Computed values

Calculations on InBN2 (space group P-4m2) with PBE0 yield a calculated band gap of 2.6 eV.
With vdW-DF-cx, we obtain for SnO2 (space group I4/m) (-1.6% uniaxial strain along [001]) (remark: doubtful) a hole mass (harmonic mean over directions) of 8.297 m_e.
Calculations on ordered Sn0.125Si0.875 (space group P-43m) with DFT-PBE yield a volume of 22 Å³ per atom.
With SevenNet-0 (machine-learned potential), we obtain for Zr6VTe2 (space group P-62m) a volume of 22 Å³ per atom.
Calculations on MgZn2O3 (space group P3m1) with PBE0@PBE yield a calculated band gap of 3.6 eV. In experiments on MgZn2O3 (alloy, P63mc), the band gap is 3.99 eV (film, optical transmission).
With r2SCAN+D4, we obtain for RbCaBr2I (space group Pmma) a mean electron mass of 0.37 electron masses.
Calculations on δ-Ni5Ga3 (+1% uniaxial strain along [001]) with DFT-r2SCAN yield a density of states within about 0.2 eV of the Fermi level of 0.471 states/eV per atom, an energy relative to the unstrained cell of 0.571 meV/atom and a uniaxial stress, positive in tension of 1.523 GPa.
Calculations on TiV3O8 (space group P2/m) (-1.5% biaxial strain in the (001) plane) with DFT-PBEsol yield a calculated band gap of 0.0 eV.
Calculations on Sr3ZrHfTiO9 (space group Amm2) with DFT (LDA) yield a longest distance from Zr to its first shell of neighbours of 2.097 Å.
Calculations on wurtzite AlSb (space group P63mc) with DFT (LDA) yield a shear modulus (Hill average) of 29.83 GPa, a Young's modulus (Hill average) of 76.11 GPa, an elastic constant C11 of 100.6 GPa, an elastic constant C12 of 39.11 GPa and an elastic constant C13 of 28.31 GPa. Experimentally, AlSb (F-43m) has a shear modulus of 31.9 GPa and a Young's modulus of 83 GPa (polycrystal, 298 K).
With DFT-PBE, we obtain for zinc-blende AlAs (+2.4% uniaxial strain along [001], other dimensions held) a mean distance to the nearest neighbour of 2.502 Å, a shortest distance from As to its first shell of neighbours of 2.502 Å and a longest distance from As to its first shell of neighbours of 2.502 Å.
With PBE+U, we obtain for Mn2Tl2O5 (space group Cmc21) a volume of 13 Å³ per atom.
With HSE06@PBE, we obtain for Sn2GeSi3N8 (space group Pm) a calculated band gap of 3.2 eV.
Calculations on HfZr2S6 (space group P-3m1) (-1.5% biaxial strain in the (0001) plane) with DFT-PBEsol yield a volume of 18 Å³ per atom.
Calculations on beta-FeP4 (-4.5% biaxial strain in the (001) plane) with PET-OMat-S (machine-learned potential) yield an energy relative to the unstrained cell of 72.44 meV/atom and a mean in-plane stress, positive in tension of -19.52 GPa.
Calculations on wurtzite MgSe (space group P63mc) with WC yield a calculated smallest direct gap of 2.261 eV. In the lab, MgSe (zincblende, F-43m) shows a band gap of 4.0 eV.
Calculations on GaAl2B3N6 (space group P3m1) with DFT-PBEsol yield a calculated band gap of 3.4 eV.
Calculations on SrMnPb2 (space group P4/nmm) with revPBE yield a density of states within about 0.2 eV of the Fermi level of 0.696 states/eV per atom and a largest spin moment on one atom of 3.678 μB.
Calculations on Nb2O5 (space group P21/m) (-1.2% uniaxial strain along [100]) with PBE+D3(BJ) (remark: doubtful) yield a mean electron mass of 1.04 electron masses. As measured, unstrained Nb2O5 (phase not stated) has an electron mass of 3 m_e (density-of-states).
Calculations on IrPdSi2 (space group P21/m) with SCAN (remark: doubtful: it includes the strain energy of another functional's geometry) yield an energy of formation of -0.7 eV per atom.
With DFT-PBEsol, we obtain for Ba2PbP2 (space group Cmc21) (on the lattice of Ba2PbAs2) (remark: doubtful: the gap is so narrow that the bands may be inverted) a hole mass (harmonic mean over directions) of 0.318 m_e.
Calculations on ordered Ti0.5Zr0.5O2 (space group P-4m2) with DFT-PBE yield a lowest optical phonon at the zone centre (negative if imaginary) of -141.9 cm⁻¹, a mean electronic relative permittivity of 6.845, a long-wavelength refractive index (mean over directions) of 2.616 and a birefringence (extraordinary less ordinary index) of -0.349. Experiment gives Ti0.5Zr0.5O2 (Pbcn) a refractive index of 2.2 (film, at 500 nm).
Calculations on LaGe2 (space group P-3m1) with TPSS yield a density of states within about 0.2 eV of the Fermi level of 0.605 states/eV per atom and a mean Fermi velocity of 5.782 10⁵ m/s.
With DFT-PBE, we obtain for ordered Cu3Al0.5Ga0.5 (space group Pmm2) a density of states within about 0.2 eV of the Fermi level of 0.320 states/eV per atom.
Calculations on ordered Cd0.5Zn0.5O (space group P3m1) with RPBE yield an energy relative to the P4/mmm structure of -73.24 meV/atom.
With GLLB-SC, we obtain for a sheet of W2Mo2Se3STe4 a mean electron mass of 0.47 electron masses.
With PBE+U, we obtain for Hg2Zn2V2O9 (space group P-3c1) a largest spin moment on one atom of 0.000 μB.
With DFT (LDA), we obtain for NaCuS (space group P4/nmm) a hole mass (harmonic mean over directions) of 0.308 m_e.
With DFT-PBE, we obtain for TaSi7C8 (space group R3m) (+2.4% uniaxial strain along [0001]) a lattice constant a of 3.118 Å, a lattice constant c of 63.78 Å, a density of 4.394 g/cm³, a mean distance to the nearest neighbour of 1.920 Å, a shortest distance from C to its first shell of neighbours of 1.907 Å and a longest distance from C to its first shell of neighbours of 2.056 Å.
Calculations on Hf2ZrSe6 (space group P-3m1) (+1.6% biaxial strain in the (0001) plane, other dimensions held) with HSE06@PBE yield a calculated smallest direct gap of 1.976 eV.
With DFT-PBE, we obtain for ordered In0.5Al0.5N (space group P3m1) a volume of 13 Å³ per atom.
With PBE+D3(BJ), we obtain for InGaAl2Sb4 (space group P-4m2) (-2% uniaxial strain along [110]) a calculated band gap of 0.3 eV.